First-principles data

## GaAu2BaGe in F222
rev-vdW-DF2 results
calculated band gap: 0.0 eV

## RhCo4Ta3 in Cmmm
PBEsol results
calculated band gap: 0.0 eV

## In6Rh in P4/mmm, in the NiIn6 lattice
HSE06 results
calculated band gap: 0.0 eV

## TeSe2 in C2, -2.25% biaxial strain in the (010) plane, other dimensions held
B3LYP results
calculated band gap: 1.6 eV

## NiPtIrHf in Pmmm
HSE06 results
calculated band gap: 0.0 eV

## nickel gallium sulfide (NiGa2S4) in C2/m, -1.5% strain applied along the [010] axis
HSE06 results
calculated band gap: 1.8 eV
observed: unstrained NiGa2S4 (P-3m1): band gap 1.6 eV (0 K, indirect absorption edge against temperature)

## Na8SeS3 in Pm-3m
TPSS results
calculated band gap: 2.5 eV

## ordered VSe0.25S1.75 in R3m
r²SCAN+D3(BJ) results
calculated band gap: 0.0 eV

## InAlB2P4 in Pmm2
GW (G0W0@r²SCAN) results
calculated band gap: 1.1 eV

## LaK2CsI6 in R3
DD-PBE0+SOC results
calculated band gap: 5.9 eV

## ScAl4P3Se3 in Pmm2
GW (G0W0@HSE06) results
calculated band gap: 1.8 eV

## Be2Si2Bi3Sb in C2
r2SCAN results
calculated band gap: 0.4 eV

## LiScRhSb in F-43m
HSE06 results
calculated band gap: 1.2 eV

## Mg3CdS4 in P-43m, -0.75% uniaxial strain along [001]
HSEsol results
calculated band gap: 3.7 eV

## ordered In0.25Ga0.75P0.75As0.25 in R3m
HSE06 results
calculated band gap: 1.6 eV

## Mo2Ta in P4/mmm
PBEsol results
calculated band gap: 0.0 eV

## CuMo5 in Cmmm
r2SCAN results
calculated band gap: 0.0 eV

## Nb4N4SO3 in P1
HSE06 results
calculated band gap: 2.0 eV

## tin niobate (SnNb2O6) in C2/c, (001) biaxial strain, ε = -3%
HSE06 results
calculated band gap: 2.4 eV
observed: unstrained SnNb2O6 (C2/c): optical gap 2.3 eV (powder, diffuse reflectance)

## zinc-blende GaSb in F-43m
B3PW91 results
calculated band gap: 1.0 eV
observed: band gap 0.67 eV (298 K)

## AlLiCs2F6 in P-3m1
HSE06 results
calculated band gap: 9.4 eV

## ordered Ga0.5Al0.5BN2 in Amm2, (001) biaxial strain, ε = +0.8%
HSE06 results
calculated band gap: 4.4 eV

## B4PAsSb2 in Pmm2, at 12 GPa
B1WC results
calculated band gap: 0.9 eV

## CoRh2Mo3 in P-6m2, at 4 GPa
r2SCAN results
calculated band gap: 0.0 eV